HISS gives rhombohedral W₅Mo₂ in R3̄m a cell volume per atom of 15.6 Å³ per atom.
OFR2 predicts that SnGeSe2 in Fd-3m has a cell volume per atom of 23.9 Å³ per atom.
MACE-MPA-0 (machine-learned potential) predicts that AsTe in Fm-3m (-0.5% uniaxial strain along [001]) has a cell volume per atom of 25.7 Å³ per atom.
rev-vdW-DF2 predicts that monoclinic PtVTiS₆ in Cm (-2% (010) biaxial strain) has a cell volume per atom of 17.8 Å³ per atom.
PBEsol predicts that HgAsP in R3m has a cell volume per atom of 23.7 Å³ per atom.
PBEsol gives cubic Mn₂Cr in Fd3̄m a cell volume per atom of 10.9 Å³ per atom.
r2SCAN predicts that monoclinic AlScCuSe₂Te₂ in C2 has a cell volume per atom of 28.0 Å³ per atom.
SevenNet-l3i5 (machine-learned potential) predicts that tetragonal Al₆NiIrCo₄ in P4mm has a cell volume per atom of 12.0 Å³ per atom.
r²SCAN+D3(BJ) predicts that CO2 in Pbcn (at 1.5 GPa) has a cell volume per atom of 12.7 Å³ per atom. When CO2 (Pa-3) at ambient pressure is measured, the volume is 14.82 Å³/atom (150 K, diffraction).
mBEEF gives tetragonal Cu₂Al₂Rh in P4/m (-1.5% (001) biaxial strain) (remark: doubtful: it relaxed to a cell whose proportions differ from the given one's by over 8%) a cell volume per atom of 12.6 Å³ per atom.
HSE06 gives Pd7Pb in Fm-3m (at 4 GPa) a cell volume per atom of 15.5 Å³ per atom.
vdW-DF2 gives hexagonal HfRu₆Ge₄ in P6̄m2 a cell volume per atom of 16.6 Å³ per atom.